* cubic AgCaZn2 in Fm-3m, #225: MACE-MPA-0 (machine-learned potential) incompressibility 43 GPa
* wurtzite cadmium selenide in P63mc, #186: PET-OMAD-S+D3(BJ) (machine-learned potential) incompressibility 56 GPa; vs measured: bulk modulus = 53.2 GPa (ultrasonics)
* rhombohedral C5Si4Sn in R3m, #160: GFN1-xTB (tight binding) incompressibility 200 GPa
* FePtPdNi in Pmmm: PBE incompressibility 193 GPa
* L12 lanthanum tristannide: PBE+D3 incompressibility 58 GPa; vs measured: bulk modulus = 51.5 GPa (295 K, from elastic constants of the neutron phonon dispersion)
* rhombohedral CaMgS2 in R-3m, #166: PBEsol incompressibility 69 GPa
* hexagonal MgPb3 in P-6m2, #187: PET-OMat-S (machine-learned potential) incompressibility 40 GPa
* trigonal AuInS2 in P3m1, #156: PET-MAD-S 1.6 (machine-learned potential) incompressibility 48 GPa
* orthorhombic BVO in Cmmm, #65: PBE incompressibility 150 GPa; vs measured: BiVO4 (C2/c): bulk modulus = 150 GPa
* tetragonal CoPtSi2W8 in P422, #89: SevenNet-0 (machine-learned potential) incompressibility 269 GPa
* cubic Ca3PbSe in Pm-3m, #221, pressure: 1 GPa: rSCAN (remark: doubtful: differences from other cells or methods may come from unequal k-meshes, smearings or other settings) incompressibility 36 GPa
* cubic palladium diselenide in Pa-3, #205, starting from the pyrite prototype: r²SCAN+rVV10 incompressibility 98 GPa
* orthorhombic O4SbTa in Cmmm, #65: PBE incompressibility 150 GPa
* monoclinic Be5O6Zn in Cm, #8: MACE-MPA-0 (machine-learned potential) incompressibility 175 GPa
* monoclinic GeSi3TaW in Cm, #8: PET-MAD-S 1.6 (machine-learned potential) incompressibility 169 GPa
* trigonal Cu2InO4Sc in P-3m1, #164: MACE-MPA-0 (machine-learned potential) incompressibility 123 GPa
* hexagonal CdIn2O6Sn in P-6m2, #187: SevenNet-l3i5 (machine-learned potential) incompressibility 112 GPa
* wurtzite indium(III) nitride: PBE incompressibility 120 GPa; vs measured: bulk modulus = 125 GPa (wurtzite, X-ray diffraction)
* zincblende indium(III) antimonide in F-43m, #216: optB88-vdW incompressibility 38 GPa; vs measured: bulk modulus = 47 GPa (zincblende)
* cubic magnesium silicide in Fm-3m, #225: PBEsol incompressibility 57 GPa; vs measured: bulk modulus = 55 GPa
* tetragonal AsTeTh in P4/nmm, #129: PBEsol incompressibility 84 GPa
* antifluorite lithium sulphide in Fm-3m, #225: LDA incompressibility 44 GPa; vs measured: bulk modulus = 52 GPa
* Sc2Ru3Co3C2 in P-4m2: PET-OMat-S (machine-learned potential) incompressibility 210 GPa
* monoclinic Co3Ge2NiSi2 in Pm, #6: PET-OMat-S (machine-learned potential) incompressibility 164 GPa